DFT results

1. rock salt manganese monoxide in Fm3̄m: HSE06 theoretical minimum direct band gap 3.61 eV, density 5.43 g/cm^3, E_compound − E_competing phases 28 meV per atom; vs measured: density = 5.37 g/cm³ (cubic, 298 K)
2. CuLaBaTe₃ in Pnma: HSE06 theoretical minimum direct band gap 1.41 eV, theoretical band gap with SOC 1.17 eV
3. Y3TaO7 in C2221: HSE06 theoretical minimum direct band gap 5.45 eV, density 6.37 g/cm^3, E_compound − E_competing phases -11 meV per atom
4. HfAl4C4 in P-3m1: r2SCANh theoretical minimum direct band gap 1.39 eV, theoretical band gap with SOC 0.52 eV, density 5.30 g/cm^3, E_compound − E_competing phases 15 meV per atom
5. potassium trivanadate in Pc: HSE06 theoretical minimum direct band gap 3.61 eV; vs measured: KV3O8 (P21/m): smallest direct gap = 2.23 eV (powder, diffuse reflectance)
6. BiCsO₂ in C2/c: HSE06 theoretical minimum direct band gap 3.40 eV, theoretical band gap with SOC 3.31 eV
7. Mg₁₂C₁₅H₁₆I₈Br₁₆ in P1: HSE06 theoretical minimum direct band gap 3.27 eV, theoretical band gap with SOC 3.27 eV
8. perovskite-type rubidium tantalate: HSE06 theoretical minimum direct band gap 3.93 eV, theoretical band gap with SOC 3.34 eV, density 8.00 g/cm^3, E_compound − E_competing phases 63 meV per atom